With r²SCAN, we obtain for zinc-blende SiGe (ε_biax = +3.6% in the (111) plane) a lattice constant a of 5.657 Å, a density of 3.701 g/cm³, a mean distance to the nearest neighbour of 2.406 Å, a shortest distance from Ge to its first shell of neighbours of 2.406 Å, a longest distance from Ge to its first shell of neighbours of 2.464 Å and a strain normal to the (111) plane of -1.157 %. With HSE06+D3(BJ), we obtain for Hg3SbAs2P3 in Cm, No. 8 a calculated band gap of 0.5 eV. With GFN1-xTB (tight binding), we obtain for TiS3 in Cmcm, No. 63 (ε_biax = -0.75% in the (010) plane) (remark: doubtful: it relaxed to a cell whose proportions differ from the given one's by over 8%) a lowest optical phonon at the zone centre (negative if imaginary) of 97.52 cm⁻¹. Calculations on CdO in I4/m, No. 87 (+2.4% [100] uniaxial strain) with r²SCAN (remark: without LO-TO splitting) yield a highest zone-center phonon frequency of 553 cm-1. In the lab, unstrained CdO (rocksalt, Fm-3m) shows a highest zone-centre phonon of 262 cm⁻¹ (infrared measurements).